Calculated properties

crystal; symmetry; case; lab value; functional; remark; result
silver rhodium oxide AgRhO2; P6_3/mmc; (10-10) surface plane, 13.2 Å film; -; PBEsol; -; γ_surf 1.2 J/m^2
rock-salt SrO; Fm-3m; Ag substituting for Sr, 6.25% Ag; -; LDA; doubtful; "cell spin magnetic moment 1 Bohr magnetons; largest single-site spin moment (m_max) 0.247 Bohr magnetons"
BiSb3S3Te3; -; neutral S-on-Te antisite (site 1 of 3) in a sheet, 20-atom cell; -; PBEsol; -; "computed width of the largest electronic gap close to EF 0.685 eV; computed HOMO-LUMO gap 0.685 eV"
BaH2; Pnma; (001) surface, 11.6 Å film; -; PBEsol; -; computed smallest valence-to-conduction band gap at the same k-point 2.679 eV
yttrium scandium indium nitride Y2ScInN4; I4/mmm; neutral point defect V(In), 32-atom cell; -; PBE; -; "mean outward NN displacement Δr around the defect 0.137 Å; maximum displacement of a host atom from its unrelaxed position 0.141 Å"
Mo3TeSe5; -; 2D form; -; WC; doubtful; E_vac − E_CBM 3.7 eV
Ru-Pt-Cu-Al compound RuPtCu2Al8; C222; neutral point defect V(Al) (next to 11 Al, 2 Cu and 2 Pt), 36-atom cell, from the pure elements; -; rSCAN; doubtful: it includes the strain energy of another functional's geometry; ΔEf 1.1 eV
chalcopyrite magnesium silicon phosphide; -; -; a = 5.72, c = 10.11 Å, density = 2.296 g/cm³ (chalcopyrite, X-ray); r²SCAN; -; "unit-cell edge length a 5.713 Å; c lattice constant 10.18 Å; crystal density 2.285 g/cm³; mean nearest-neighbor separation 2.323 Å; avg. distance from Si to its 4 NNs 2.250 Å"